Compound  Space group  System  Functional  Remark  Result  experiment
GeSSe  -  neutral S vacancy in a sheet, 36-site supercell  LDA  doubtful  work function 5.3 eV  -
orthorhombic Ti3MoCo2  #42  -  EAM (force field)  doubtful: it relaxed to a cell whose proportions differ from the given one's by over 8%  atomic volume 15 Å3/atom  -
orthorhombic AgTlTe  #62  (010) surface, slab thickness = 4.9 Å  HSE06@PBE  -  calculated lowest direct band-gap energy E_dir 1.104 eV  -
1T-VTe2  -  isolated sheet, 1 layer thick  r²SCAN+rVV10  -  work function 5.0 eV  VTe2 (P-3m1): work function = 4.7 eV (film, 1 layer, (001) face, 300 K, synchrotron photoemission)